Calculated properties

- Ge3Si3N8 (#166), In-for-Ge substitution (6-fold site), 1 in 6: DFT-PBEsol cell parameter a 5.676 Å, cell length c 14.11 Å, average nearest-neighbor distance at the 6-coordinate dopant site 2.124 Å, relative change in volume per atom 3.209 %
- cinnabar-type cadmium(II) telluride, Sb-for-Te substitution, 1 in 12: DFT-PBE cell parameter a 4.643 Å, cell length c 10.35 Å, average nearest-neighbor distance at the 4-coordinate dopant site 2.804 Å, relative change in volume per atom -0.226 %
- Al2B3N5 (Cm), C substituting for N (site 3 of 5), 20% C: rev-vdW-DF2 cell parameter a 5.603 Å, b 2.716 Å, cell length c 11.81 Å, average nearest-neighbor distance at the 3-coordinate dopant site 1.565 Å, relative change in volume per atom 1.770 %
- aluminum orthotantalate (#13), Mo-for-Ta substitution, 1 in 4: DFT-PBEsol cell parameter a 4.510 Å, b 5.443 Å, cell length c 4.904 Å, average nearest-neighbor distance at the 6-coordinate dopant site 1.976 Å, relative change in volume per atom -0.335 %
- In5Ga3Se5S3 (P1): PBE+D3(BJ) cell parameter a 3.867 Å, b 6.715 Å, cell length c 16.67 Å
- TbAl4 (#74): DFT-PBEsol cell parameter a 4.393 Å, b 6.159 Å, cell length c 13.62 Å, ρ 4.810 g/cm^3, average distance from each atom to its closest neighbor 2.757 Å, mean Tb–neighbor distance (13 nearest neighbors) 3.068 Å [observed: TbAl4 (phase not stated): density = 4.661 g/cm³ (X-ray density)]
- Mo3InSe3 (#176), Bi-for-In substitution, 1 in 4: DFT (LDA) cell parameter a 8.484 Å, cell length c 4.480 Å, average nearest-neighbor distance at the 12-coordinate dopant site 3.297 Å, relative change in volume per atom -2.088 %
- Hf6NiSb2 (P-62m): DFT-PBEsol cell parameter a 7.622 Å, cell length c 3.573 Å [observed: a = 7.656, c = 3.621 Å (single crystal, single-crystal X-ray diffraction)]
- Ag5Hg (#156): DFT-PBE cell parameter a 3.016 Å, cell length c 28.61 Å
- Ni2Zn2SbAs (#99): DFT-PBEsol cell parameter a 3.569 Å, cell length c 6.869 Å
- Sc2In2GaN5 (#8), O-for-N substitution (site 4 of 5), 1 in 15: DFT (r2SCAN) cell parameter a 10.60 Å, b 3.209 Å, cell length c 7.852 Å, average nearest-neighbor distance at the 6-coordinate dopant site 2.333 Å, relative change in volume per atom 0.847 %
- WMo3Se2Te6 (Pm): r2SCAN+rVV10 cell parameter a 6.033 Å, b 3.483 Å, cell length c 14.03 Å